Calculations on tetragonal Cd1 P2 (I4122) with DFT-r2SCAN yield a melting point of 1074 K. Experimentally, Cd1 P2 (phase not stated) has a melting point of 782 °C (congruent, thermal analysis).

Calculations on rock-salt SrO (Fm-3m) (at 6 GPa) with DFT-r2SCAN yield a melting point of 3459 K. As measured, SrO (Fm-3m) at ambient pressure has a melting point of 2700 °C.

Calculations on Cu with DFT-PBEsol yield a melting point of 1414 K, a transverse speed of sound in a polycrystal of 2.516 km/s and an elastic Debye temperature of 374.4 K. In the lab, it shows a melting point of 1083.4 °C (cubic), a transverse speed of sound of 2260 m/s (mean value) and a Debye temperature of 343 K (calorimetric, low temperature).

Calculations on ellisite (Tl3AsS3) (R3m) (at 2 GPa) with DFT-r2SCAN yield a melting point of 817.0 K. In the lab, Tl3AsS3 (R3m) at ambient pressure shows a melting point of 598 K (DTA and sealed-tube runs).

With DFT-r2SCAN, we obtain for matlockite-type SrFCl (P4/nmm) a melting point of 1173 K. Experimentally, it has a melting point of 1235 K (PbFCl type).

Calculations on chalcopyrite ZnSiAs2 with DFT-PBEsol yield a melting point of 1049 K. Measurements on it find a melting point of 1311 K (chalcopyrite).

With DFT-r2SCAN, we obtain for orthorhombic Br1 In1 (Cmcm) a melting point of 441.5 K. Experiment gives it a melting point of 285 °C.

Calculations on Cu2O (Pn-3m) with DFT-PBEsol yield a melting point of 1105 K. Measurements on it find a melting point of 1244 °C (cuprite).

With DFT-r2SCAN, we obtain for rock salt SrSe (under an applied pressure of 4 GPa) a melting point of 3156 K. As measured, SrSe (Fm-3m) at ambient pressure has a melting point of 1873 K (phase diagram).

With DFT-r2SCAN, we obtain for matlockite (PbFCl) a melting point of 804.2 K. In experiments on it, the melting point is 874 K.

Calculations on Si with DFT-r2SCAN yield a melting point of 1811 K. Measurements on Si (Fd-3m) find a melting point of 1685 K (diamond).

With DFT-r2SCAN, we obtain for rock-salt BaS (Fm-3m) (at 1 GPa) a melting point of 2531 K. Experiment gives BaS (Fm-3m) at ambient pressure a melting point of 2227 °C.

With DFT-PBEsol, we obtain for rock salt PbSe a melting point of 1277 K. Measurements on PbSe (Fm-3m) find a melting point of 1355 K.

With DFT-r2SCAN, we obtain for wurtzite CdSe (P63mc) a melting point of 1383 K. Measurements on CdSe (P63mc) find a melting point of 1264 °C (hexagonal).

Calculations on B1 NaBr with DFT-r2SCAN yield a melting point of 982.6 K. As measured, it has a melting point of 1018 K.

Calculations on B1 RbCl (under an applied pressure of 1.5 GPa) with DFT-r2SCAN yield a melting point of 1099 K. As measured, RbCl (Fm-3m) at ambient pressure has a melting point of 715 °C.